Computed values

formula & symmetry & case & lab value & method & remark & result \\
\hline
Si₇C & No. 156 & -0.8% uniaxial deformation along [112̄0] & - & PW91 & - & computed band gap 0.00 eV \\
Cs₂Cu₂Cl₃Br₃ & No. 8 & - & - & LDA & doubtful & energy of formation -1.49 eV per atom \\
AlBN₂ & No. 156 & - & - & GGA-PBE & - & lattice constant a 2.870 Å; lattice constant c 4.682 Å; density 3.271 g/cm³; mean distance to the nearest neighbour 1.649 Å; shortest distance from B to its first shell of neighbours 1.523 Å; longest distance from B to its first shell of neighbours 1.523 Å \\
YAg₄In & No. 216 & (001) plane strained biaxially by -0.5% & - & LDA & - & energy relative to the unstrained cell 0.456 meV/atom; mean in-plane stress, positive in tension -0.773 GPa \\
AlN & No. 187 & initially P6̄m2 & AlN (P63mc): volume = 10.43 Å³/atom (diffraction) & rVV10 & - & volume 12.8 Å³ per atom \\
Sc₃InN₄ & No. 12 & -1.5% equibiaxial strain in (001), other strain components zero & - & GGA-PBEsol & - & hole mass (harmonic mean over directions) 0.406 m_e; energy relative to the unstrained cell 8.905 meV/atom; mean in-plane stress, positive in tension -8.171 GPa \\
MgZn₄O₅ & No. 82 & - & Mg0.2Zn0.8O (wurtzite, P63mc): band gap = 3.58 eV (film, 300 K, UV-Vis transmittance and reflectance) & rSCAN & - & computed band gap 1.68 eV \\
Ga₆P₃As₂Sb & No. 8 & (010) plane strained biaxially by +1% & - & BLYP+D3 & - & energy relative to the unstrained cell 2.083 meV/atom; mean in-plane stress, positive in tension 1.365 GPa \\